Computed values

* Mg4CdZnO6 in #10: SevenNet-0+D3(BJ) (machine-learned potential) (remark: without LO-TO splitting) top zone-centre optical mode 620 1/cm
* V2GeO in #65: GGA-PBE (remark: without LO-TO splitting) top zone-centre optical mode 564 1/cm
* RbHgBr3 in #221: DFT-LDA (remark: without LO-TO splitting) top zone-centre optical mode 172 1/cm
* Mo2SSe3, two-dimensional structure: r²SCAN (remark: without LO-TO splitting) top zone-centre optical mode 412 1/cm
* Pb2SeTe in #99, -0.5% uniaxial strain parallel to [001]: GGA-PBEsol (remark: without LO-TO splitting) top zone-centre optical mode 97 1/cm
* O3-sodium cobalt oxide in #166, 15 GPa: GGA-PBE (remark: without LO-TO splitting) top zone-centre optical mode 609 1/cm; vs experiment: NaCoO2 (R-3m) at ambient pressure: highest zone-centre phonon = 586 cm⁻¹ (powder, Raman scattering)
* MgCd2ZnS4 in P3m1: PET-OMAD-S (machine-learned potential) (remark: without LO-TO splitting) top zone-centre optical mode 375 1/cm
* CuInSn2P4 in I-4: PET-MAD-S 1.6 (machine-learned potential) (remark: without LO-TO splitting) top zone-centre optical mode 334 1/cm
* wurtzite AlP in P63mc, -2.4% biaxial strain in the (11-20) plane: WC (remark: without LO-TO splitting) top zone-centre optical mode 453 1/cm
* zinc metastannate in #155: GGA-PBE (remark: without LO-TO splitting) top zone-centre optical mode 620 1/cm
* lead telluride, two-dimensional structure: GFN1-xTB (tight binding) (remark: without LO-TO splitting) top zone-centre optical mode 179 1/cm
* lithium zinc thiophosphate in #82, 0.5 GPa: GGA-PBE (remark: without LO-TO splitting) top zone-centre optical mode 531 1/cm
* CuAlC2O6 in #148, ε_biax = +1.5% in the (0001) plane: GGA-PBEsol (remark: without LO-TO splitting) top zone-centre optical mode 1399 1/cm
* LiLaGeP2 in Pmmm: SevenNet-0 (machine-learned potential) (remark: without LO-TO splitting) top zone-centre optical mode 288 1/cm
* Ni7Pd in #225: EAM (force field) (remark: without LO-TO splitting) top zone-centre optical mode 314 1/cm
* Cs2HF in #166: PET-OMAD-S+D3(BJ) (machine-learned potential) (remark: without LO-TO splitting) top zone-centre optical mode 661 1/cm
* Sc2BN3 in P-3m1: r²SCAN (remark: without LO-TO splitting) top zone-centre optical mode 766 1/cm
* Ru3RhAl4 in Im-3m: PET-OMat-S (machine-learned potential) (remark: without LO-TO splitting) top zone-centre optical mode 344 1/cm
* In3GaP4 in #115: GFN1-xTB (tight binding) (remark: without LO-TO splitting) top zone-centre optical mode 360 1/cm
* WS2, sheet, +3.2% uniaxial strain in its plane, at right angles to a shortest lattice vector: PET-OMat-S (machine-learned potential) (remark: without LO-TO splitting) top zone-centre optical mode 421 1/cm
* zinc-blende InP in F-43m: SevenNet-l3i5 (machine-learned potential) (remark: without LO-TO splitting) top zone-centre optical mode 331 1/cm; vs experiment: highest zone-centre phonon = 306.9 cm⁻¹ (zinc blende (B3), confocal micro-Raman)
* HfTa3C4 in #221: GGA-PBE (remark: without LO-TO splitting) top zone-centre optical mode 647 1/cm
* Zn4S2SeTe in #156: PET-OMat-S (machine-learned potential) (remark: without LO-TO splitting) top zone-centre optical mode 311 1/cm
* Al4PAsSb2 in #6: PET-OMat-S (machine-learned potential) (remark: without LO-TO splitting) top zone-centre optical mode 396 1/cm